In₇As₂Sb₅ (R3m, no. 160)
functional: PBE+D3
calculated highest occupied to lowest unoccupied eigenvalue gap: 0.000 eV

L12 MgAg3 (Pm-3m)
functional: DFT (LDA)
remark: doubtful: it includes the strain energy of another functional's geometry
enthalpy of formation: -0.17 eV atom⁻¹

Sm-type Li, neutral Li interstitial, 48-atom cell, from the pure elements
functional: LAK
remark: doubtful: it includes the strain energy of another functional's geometry
defect formation energy: 0.70 eV

cubic SrTiO₃, Bi on the Sr site, 1 in 8
functional: PET-OMat-S (machine-learned potential)
ΔE_sub: 5.25 eV

orthorhombic CrVO4 (Cmcm), (110) surface, 13.8 Å film
functional: DFT-PBEsol
net magnetization: 0.50 μB per atom

chalcopyrite CuInSe₂ (I4̄2d, no. 122), (110) surface, 8.3 Å film
functional: PBE+D3(BJ)
valence band maximum below the vacuum level: 4.94 eV
expt.: CuInSe2 (I-42d): ionisation energy 5.65 eV (single crystal, (011) face, photoelectron spectroscopy)

calcium cadmium phosphide CaCd₂P₂ (P3̄m1, no. 164), C on the P site, 1 in 12
functional: DFT (LDA)
calculated largest Eg near the Fermi energy: 0.789 eV
calculated highest occupied to lowest unoccupied eigenvalue gap: 0.000 eV
expt.: undoped CaCd2P2 (P-3m1): band gap 1.58 eV (powder, photoluminescence)

barium strontium silicide BaSrSi₄ (I4̄m2, no. 119), neutral Sr-site vacancy, 30-atom cell
functional: DFT-PBEsol
DOS within ~0.4 eV of EF: 0.374 states/eV per atom

In2AlGaO6 (R3)
functional: MACE-MPA-0+D3(BJ) (machine-learned potential)
transverse wave speed cT in a polycrystalline solid: 3.604 km/s
Debye temperature from elastic wave velocities: 541.9 K

magnesium cadmium telluride MgCdTe₂ (P4̄m2, no. 115), S on the Te site, 1 in 16
functional: HSE06@PBE
calculated largest Eg near the Fermi energy: 2.082 eV
calculated highest occupied to lowest unoccupied eigenvalue gap: 2.082 eV

Hf₃S₃TeSe₂ (P31m, no. 157)
functional: optB88-vdW
directionally averaged hole effective mass (harmonic mean): 0.268 m_0

SnGeSTe (R3m, no. 160), (112̄0) surface, 4.2 Å film
functional: HSE06@PBE
valence band maximum below the vacuum level: 5.17 eV

monoclinic Ga₂O₃, (100) surface, 11.9 Å film
functional: DFT-PBEsol
electron affinity: 4.88 eV
expt.: electron affinity 4 eV (single crystal, (100) face, photoemission spectroscopy)

Hf₄CN₂ (I4̄m2, no. 119), (100) surface, 9.0 Å film
functional: DFT-PBEsol
mean nearest-neighbour distance: 2.194 Å
geometric slab thickness excluding atomic radii: 7.067 Å
separation of the closest pair of atoms: 2.122 Å

Co-Ni compound Co₃Ni₂ (C2/m, no. 12)
functional: PET-OMat-S (machine-learned potential)
remark: without LO-TO splitting
highest phonon wavenumber at q = 0 (without LO–TO splitting): 258 cm^-1

Eu-Al-Ga compound EuAlGa₃ (I4mm, no. 107)
functional: PET-OMat-S (machine-learned potential)
isotropic shear modulus μ (Hill approximation): 14.00 GPa
Young's modulus (Voigt–Reuss–Hill average): 38.75 GPa
highest Γ-point phonon frequency of the simulation cell: 329.7 cm^-1
E_mix (ref. EuGa₄ and EuAl₄, both I4/mmm): -7.856 meV atom⁻¹